Simulation summary

compound, space group, system, functional, remark, volume [Å³/atom], observed
orthorhombic PbSnO3, Amm2, uniaxial strain ∥ [001]: -1%, DFT (PBE), -, 14, unstrained PbSnO3 (Fd-3m): volume 15.39 Å³/atom (diffraction)
WCu, Pmma, -, DFT (PBEsol), -, 14, -
TaNbCo3Cu3, P-6m2, -, r2SCAN meta-GGA, -, 12, -
cubic Cs2AgGaCl6, Fm-3m, -, DFT (PBE), -, 28, -
orthorhombic Ti2CoNi3Si6, Amm2, uniaxial strain ∥ [001]: +1%, DFT (PBE), -, 14, -
aurivilliusite (Hg2OI), -, uniaxial strain ∥ [100]: +0.8%, PET-MAD-S 1.6+D3(BJ) (machine-learned potential), -, 25, unstrained Hg2OI (C2/c): volume 25.21 Å³/atom (diffraction)
rhombohedral Co3Au3Sn2, R3m, -, LAK, doubtful, 19, -
tetragonal VTaC2, P4/mmm, -, r2SCAN meta-GGA, -, 10, -
rhombohedral CaMgFe4O8, R3m, -, rigid-ion Morse (force field), -, 11, -
cubic TiMoRe2, Fm-3m, biaxially strained by -1% in the (110) plane, DFT (PBEsol), -, 15, -
orthorhombic VFeNi6, Cmmm, -, SevenNet-0 (machine-learned potential), -, 11, -
orthorhombic Cu2HOI, Pnma, -, r2SCAN meta-GGA, -, 18, -